Computed values

r2SCAN+D3(BJ)-ATM predicts that AsTaBr8 (P2/m) (remark: without LO-TO splitting) has a highest phonon wavenumber at q = 0 (without LO–TO splitting) of 252 cm-1.
r2SCAN gives hexagonal close-packed Mg (under an applied pressure of 4 GPa) (remark: without LO-TO splitting) a highest phonon wavenumber at q = 0 (without LO–TO splitting) of 303 cm-1. In experiments on Mg (hcp, P63/mmc) at ambient pressure, the highest zone-centre phonon is 7.23 THz (290 K, Γ3+ mode, from force-constant fit to measured phonon data).
PBEsol predicts that K2TaNbO6 (P4/mmm) (+1% biaxial strain in (110), no Poisson relaxation) (remark: without LO-TO splitting) has a highest phonon wavenumber at q = 0 (without LO–TO splitting) of 777 cm-1.
revPBE gives SiGe (Fm-3m) (remark: without LO-TO splitting) a highest phonon wavenumber at q = 0 (without LO–TO splitting) of 188 cm-1. When Si0.5Ge0.5 (diamond-type random alloy, Fd-3m) is measured, the highest zone-centre phonon is 490 cm⁻¹ (film, 300 K, Raman scattering).